DFT results

| Crystal | Symmetry | Case | expt. | Method | Remark | Result |
|---|---|---|---|---|---|---|
| TlMnO$_{3}$ | R3c, rhombohedral | - | - | LDA | - | density of electronic states g(E) within roughly 0.4 eV on either side of the Fermi level 0.319 states/eV per atom; spin polarization ratio near the Fermi energy 5.04 %; maximum site-projected spin moment 3.506 μB |
| WSeTe | P$\bar{6}$m2, hexagonal | (0001) in-plane biaxial strain of -1.5% | - | PBE+D3(BJ) | - | harmonic average of the effective mass of holes over crystal directions 0.565 m_0; strain-induced change in total energy 6.447 meV per atom; average of the two in-plane principal stresses (tension taken as positive) -3.190 GPa |
| CsCl-type CaPd | - | - | - | GGA-PBE | - | density of electronic states g(E) within roughly 0.2 eV on either side of the Fermi level 0.396 states/eV per atom |
| Si$_{4}$Ge$_{3}$C | P$\bar{4}$3m, cubic | - | - | GFN1-xTB (tight binding) | - | density of states at the Fermi level 0.103 states/eV per atom |
| Te | Pm$\bar{3}$m, cubic | - | - | LDA | - | density of electronic states g(E) within roughly 0.2 eV on either side of the Fermi level 0.534 states/eV per atom; mean Fermi velocity ⟨v$_{F}$⟩ 16.39 10⁵ m/s |
| Nb$_{2}$CSb MAX phase | - | - | - | GGA-PBEsol | - | mean atomic volume 15.5 Å³ per atom |
| VPb$_{3}$ | Pm$\bar{3}$n, cubic | - | - | r2SCAN+rVV10 | - | mean atomic volume 26.5 Å³ per atom |
| NbCrSe$_{2}$ | P$\bar{6}$m2, hexagonal | +2% (10$\bar{1}$0) biaxial strain, out-of-plane dimension fixed | - | RPBE | not the ground state | calculated E$_{gap}$ 0.00 eV |
| Ba$_{2}$ZrSnO$_{6}$ | Fm$\bar{3}$m, cubic | - | - | MACE-MPA-0 (machine-learned potential) | without LO-TO splitting | ω$_{max}$(Γ) 716 cm^-1 |
| MoSeTe | - | 2D sheet, in-plane ε$_{xx}$ = ε$_{yy}$ = +3.6% | - | HSE06@PBE | - | E$_{vac}$ − E$_{VBM}$ 5.30 eV |
| GeHf$_{2}$O$_{6}$ | C222, orthorhombic | 1 GPa | - | GGA-PBEsol | doubtful | harmonic average of the effective mass of holes over crystal directions 2.857 m_0 |
| W5GeSi9 | Imm2 | - | - | PET-OMAD-S (machine-learned potential) | without LO-TO splitting | ω$_{max}$(Γ) 436 cm^-1 |
| Cr$_{3}$PtN | Pm$\bar{3}$m, cubic | - | - | GGA-PBEsol | - | mean atomic volume 10.9 Å³ per atom |
| α′-Ag$_{3}$In | Pm$\bar{3}$m, cubic | - | - | GGA-PBEsol | - | second-order elastic constant C$_{44}$ 45.78 GPa |
| WCr$_{3}$O$_{12}$ | Pm, monoclinic | - | - | rev-vdW-DF2 | - | mean atomic volume 12.0 Å³ per atom |
| face-centered cubic Ti | - | - | Ti (P63/mmc): Poisson's ratio 0.34 (>99% pure), longitudinal speed of sound 5.99 km/s (298 K), transverse speed of sound 3.12 km/s (at room temperature); Ti (hcp, P63/mmc): Debye temperature 420 K (determined near 4 K) | AM05 | - | second-order elastic constant C$_{44}$ 59.93 GPa; ν$_{H}$ 0.347; polycrystalline P-wave velocity 5.856 km/s; transverse elastic wave velocity in the polycrystal 2.834 km/s; Debye temperature from elastic constants 371.3 K |
| Hf2SnPtS8 | P2/m | -2.4% uniaxial strain along [100] | - | PET-OMAD-S+D3(BJ) (machine-learned potential) | - | strain-induced change in total energy 4.663 meV per atom; uniaxial tensile stress (negative in compression) -3.123 GPa |
| Mg$_{2}$PCl | P$\bar{6}$m2, hexagonal | - | - | r²SCAN | - | electron effective mass m* 0.32 m_0 |
| ScWMn$_{11}$ | Cm, monoclinic | - | - | GGA-PBE | - | a-axis lattice constant 11.72 Å; b-axis length 4.608 Å; unit cell dimension c 8.245 Å; β (conventional cell) 134.3 degrees |
| InAl2P3 | P3m1 | - | - | GFN1-xTB (tight binding) | - | mean atomic volume 23.1 Å³ per atom |
| HfVMoN$_{3}$ | P3m1, trigonal | 4.5 GPa | - | GGA-PBE | - | mean atomic volume 10.4 Å³ per atom |
| AuAl | Pm$\bar{3}$m, cubic | - | - | AM05 | - | density of electronic states g(E) within roughly 0.2 eV on either side of the Fermi level 0.353 states/eV per atom; mean Fermi velocity ⟨v$_{F}$⟩ 10.62 10⁵ m/s |
| MnPdNi$_{6}$ | P4/mmm, tetragonal | - | - | MACE-MPA-0 (machine-learned potential) | - | shear modulus (VRH average) 88.57 GPa; E$_{Hill}$ 229.0 GPa; second-order elastic constant C$_{11}$ 262.4 GPa; second-order elastic constant C$_{12}$ 148.7 GPa; second-order elastic constant C$_{13}$ 145.2 GPa; second-order elastic constant C$_{33}$ 252.2 GPa |
| HfSi4C5 | R3m | - | - | GGA-PBEsol | doubtful: it includes the strain energy of another functional's geometry | E$_{form}$ -0.16 eV per atom |
| InB$_{2}$N$_{3}$ | Fmm2, orthorhombic | - | - | vdW-DF-cx | - | mean atomic volume 10.8 Å³ per atom |
| ordered Cd$_{0.5}$Mg$_{0.5}$S$_{0.5}$Se$_{0.5}$ | Pmm2, orthorhombic | - | - | MACE-MPA-0 (machine-learned potential) | - | mean atomic volume 26.7 Å³ per atom |
| Sr$_{3}$HfF$_{10}$ | Pmmm, orthorhombic | - | - | SevenNet-0 (machine-learned potential) | - | lowest zone-centre optic mode frequency (negative when imaginary) 27.91 cm^-1 |
| CsRbFCl | P4mm, tetragonal | - | - | GGA-PBE | doubtful | harmonic average of the effective mass of holes over crystal directions 4.411 m_0 |
| ZrCu2Ag | Fm-3m | - | - | GGA-PBEsol | - | lowest zone-centre optic mode frequency (negative when imaginary) 138.0 cm^-1 |
| Sm2NiAlO6 | P4/mmm | at 4.5 GPa | - | GGA-PBE | - | net magnetization 1.04 μ_B/atom |
| Ag3Cu3Sn2 | Pmm2 | - | - | PET-OMAD-S (machine-learned potential) | - | E$_{form}$ 0.02 eV per atom |
| ordered HgS$_{0.75}$Se$_{0.25}$ | P3m1, trigonal | - | - | GGA-PBE | - | second-order elastic constant C$_{44}$ 12.40 GPa; ν$_{H}$ 0.360; polycrystalline P-wave velocity 3.042 km/s; transverse elastic wave velocity in the polycrystal 1.424 km/s; Debye temperature from elastic constants 157.3 K |